DFT results

DFT-r2SCAN gives Sc2Si2O7 (scandium pyrosilicate) (P2_1/c, no. 14) a shear modulus of 81 GPa and a Young's modulus of 208 GPa. Measurements on Sc2Si2O7 (beta (type C), C2/m) find a Young's modulus of 229 GPa (ceramic, 300 K, nanoindentation). r²SCAN+U gives NiAu2O4 (I4/mmm, no. 139) a shear modulus of 36 GPa and a Young's modulus of 98 GPa. r²SCAN+U gives BiMnTiO5 (Pbam, no. 55) a shear modulus of 68 GPa and a Young's modulus of 173 GPa. r²SCAN+rVV10 predicts that Cu3Sn (Pm-3m, no. 221) has a shear modulus of 50 GPa and a Young's modulus of 133 GPa. Experiment gives Cu3Sn (Pmmn) a shear modulus of 41.69 GPa (293 K, from Young's modulus and Poisson's ratio measured in compression). Experiment gives Cu3Sn (ε, orthorhombic, Cmcm) a Young's modulus of 133.49 GPa. DFT-r2SCAN predicts that Nb6CdSi (F4132) has a shear modulus of 58 GPa and a Young's modulus of 155 GPa. r²SCAN+rVV10 gives NaSn2N2 (R-3m, no. 166) a shear modulus of 57 GPa and a Young's modulus of 141 GPa. DFT-r2SCAN predicts that K5AlO4 (Pbca, no. 61) has a shear modulus of 14 GPa and a Young's modulus of 38 GPa. r²SCAN+rVV10 predicts that TiOsP (P-62m, no. 189) has a shear modulus of 108 GPa and a Young's modulus of 284 GPa. DFT-r2SCAN predicts that HfTa2MoC4 (R-3m, no. 166) has a shear modulus of 216 GPa and a Young's modulus of 528 GPa. r²SCAN+rVV10 predicts that Li2MgGeTe4 (I-4, no. 82) has a shear modulus of 11 GPa and a Young's modulus of 28 GPa. r²SCAN+rVV10 gives K8Pr6Se3S12 (P2, no. 3) a shear modulus of 24 GPa and a Young's modulus of 60 GPa. r²SCAN+U gives NiCo2(AsO4)2 (P21/c) a shear modulus of 46 GPa and a Young's modulus of 119 GPa. DFT-r2SCAN predicts that Al3BS6 (P2_1/c, no. 14) has a shear modulus of 12 GPa and a Young's modulus of 32 GPa. DFT-r2SCAN predicts that Rh3SbS6 (R3, no. 146) has a shear modulus of 44 GPa and a Young's modulus of 117 GPa. DFT-PBEsol predicts that Mg5Zr2Sb4 (P-4m2) has a shear modulus of 31 GPa and a Young's modulus of 78 GPa. r²SCAN+rVV10 predicts that Ru4GaGe3 (R3, no. 146) has a shear modulus of 96 GPa and a Young's modulus of 249 GPa. r²SCAN+rVV10 predicts that Sc3Se4 (C2/m, no. 12) has a shear modulus of 44 GPa and a Young's modulus of 106 GPa. DFT-r2SCAN predicts that Lu2PtB3C3Bi (R3, no. 146) has a shear modulus of 62 GPa and a Young's modulus of 157 GPa. DFT-r2SCAN gives Zr2CoCuSn2 (P-4m2) a shear modulus of 75 GPa and a Young's modulus of 188 GPa. DFT-r2SCAN gives rutile germanium(IV) oxide (P4_2/mnm, no. 136) a shear modulus of 149 GPa and a Young's modulus of 373 GPa. As measured, it has a shear modulus of 150.9 GPa (rutile, 293 K, Hill average of single-crystal elastic constants, ultrasonic pulse) and a Young's modulus of 378 GPa (tetragonal, isotropic average). r²SCAN+U predicts that Cu6TiGeTa6O22 (R-3, no. 148) has a shear modulus of 57 GPa and a Young's modulus of 158 GPa. DFT-r2SCAN predicts that cubic hafnium tungstate has a shear modulus of 34 GPa and a Young's modulus of 93 GPa. DFT-r2SCAN predicts that CaZr2Ge2O6(BO3)2 (R-3, no. 148) has a shear modulus of 78 GPa and a Young's modulus of 202 GPa. r²SCAN+U gives PbHfV2O8 (I-4, no. 82) a shear modulus of 49 GPa and a Young's modulus of 132 GPa.